Simulation summary

Crystal; Space group; System; expt.; Functional; Mean atomic volume [Å^3/atom]
Rb2Li2CaZnSe4; C222, no. 21; -; -; DFT (r2SCAN); 28
V3Cr5; P4/mmm, no. 123; -; -; DFT (r2SCAN); 12
BaTiO3 (barium metatitanate); R-3, no. 148; -; BaTiO3 (R3m): volume = 12.85 Å³/atom (diffraction); DFT (LDA); 14
Hf2TiSe3Te3; P3m1, no. 156; at a pressure of 2 GPa; -; rVV10; 26
Zn3CdAl2P2N8; P1, no. 1; -; -; SG4; 11
HfZnIn; P6_3/mmc, no. 194; -; -; DFT (PBEsol); 19
CaCuC2; Amm2; -; -; r2SCAN+rVV10; 13
Zn2ScAl3O8; R-3m; -; -; hybrid DFT (HSE06); 10
VRhSb; F-43m, no. 216; at a pressure of 5 GPa; -; DFT (r2SCAN); 18
Ba6Bi2SbBr3; C2/m, no. 12; -; -; DFT (PBEsol); 41
CaMg5Bi4; P-3m1, no. 164; -; -; DFT (r2SCAN); 29
Ag2CdGeSe2S2; P1, no. 1; -; -; MACE-MPA-0 (machine-learned potential); 26
SrAg2S2; P-3m1, no. 164; -; -; PET-OMAD-S (machine-learned potential); 21
KIF2; P6_3/mmc, no. 194; (10-10)-plane biaxial strain: +1.5%; -; DFT (r2SCAN); 26
CdCu; P-6m2, no. 187; -; -; DFT (LDA); 15
Ge2C3; C2/m; -; -; DFT (r2SCAN); 11
Rb2HgO2; I4/mmm, no. 139; -; volume = 24.39 Å³/atom (diffraction); PET-OMat-S+D3(BJ) (machine-learned potential); 25
Ru3CoNi2; Pmmm, no. 47; -; -; DFT (PBEsol); 12
Cu2In4SbPTe4; C222, no. 21; -; -; DFT (r2SCAN); 30
KLaTl2I6; R3, no. 146; -; -; SevenNet-0 (machine-learned potential); 51
InAl2P3; Imm2; -; -; DFT (LDA); 21
rock-salt RbI; Fm-3m; -; volume = 49.47 Å³/atom (diffraction); DFT (PBEsol); 49
AlB2-type scandium diboride; -; (0001)-plane biaxial strain: +1.6%; unstrained ScB2 (P6/mmm): volume = 10.08 Å³/atom (diffraction); DFT (LDA); 10
CsKBrI; R3m; -1% uniaxial strain along [0001]; -; PBEsol+D3; 42